hexagonal BaSn₂ (space group P6₃/mmc); r2SCAN meta-GGA; density: 6.50 g/cm³; energy above competing phases: 128 meV/atom; cohesive energy: 3.42 eV/atom; states at Fermi level: 0.39 per eV per atom
trigonal AuGa₃Y₂ (space group P3m1); DFT (PBEsol); net magnetic moment: 0.0 μB per atom
cubic AlTa₃(210) surface (space group Pm3̄n); r2SCAN meta-GGA; surface energy: 2.4 J/m²
CdZnTe2 (space group I-42d); DD-RSH-CAM with spin-orbit coupling; computed band gap: 2.0 eV
marcasite FeTe2 (space group Pnnm); r2SCAN meta-GGA; lattice thermal conductivity along a at 300 K by the Boltzmann equation in r2SCAN: 19.41 W/(m K); lattice thermal conductivity along b at 300 K by the Boltzmann equation in r2SCAN: 17.51 W/(m K); lattice thermal conductivity along c at 300 K by the Boltzmann equation in r2SCAN: 18.37 W/(m K); free path beyond which half of the heat is carried at 300 K by the Boltzmann equation in r2SCAN: 90.2 nm; mean lattice thermal conductivity with one isotope of each element at 300 K by the Boltzmann equation in r2SCAN: 19.79 W/(m K); share of the heat-carrying phonons' scattering that is by four-phonon collisions at 300 K by the Boltzmann equation in r2SCAN: 2.7 % [measured: thermal conductivity = 3.36 W/(m K) (polycrystal, 300 K, measured total)]
orthorhombic LaTiO3 (space group Pnma); r²SCANh; computed band gap: 1.2 eV [measured: band gap = 0.2 eV (orthorhombic perovskite, Mott gap)]
Rb7O2Br3 (space group I4/mmm); at 0 K, the Pockels tensor; largest clamped Pockels coefficient r: 0.00 pm/V; clamped n³r over the permittivity along the field in the best direction: 0.00 pm/V; largest clamped n³r: 0.00 pm/V
orthorhombic Ga₂GeN₄Zn (space group Pmn2₁), bands: hse06, direction: fastest, kelvin: 300, field: 100, length: 50, alpha: 0.25; ensemble Monte Carlo (on r²SCAN's valleys corrected by HSE06, with an input set by hand) (remark: with an input chosen by hand); maximum drift velocity of electrons: 3.19 10⁷ cm/s; field at which electrons reach 90% of their maximum velocity: 120 kV/cm; field at the electrons' peak velocity: 160 kV/cm; fall of the electrons' velocity between the field of its maximum and twice that field: 41 %; drift velocity of electrons at 100 kV/cm: 2.61 10⁷ cm/s; mean energy of electrons at 100 kV/cm: 0.128 eV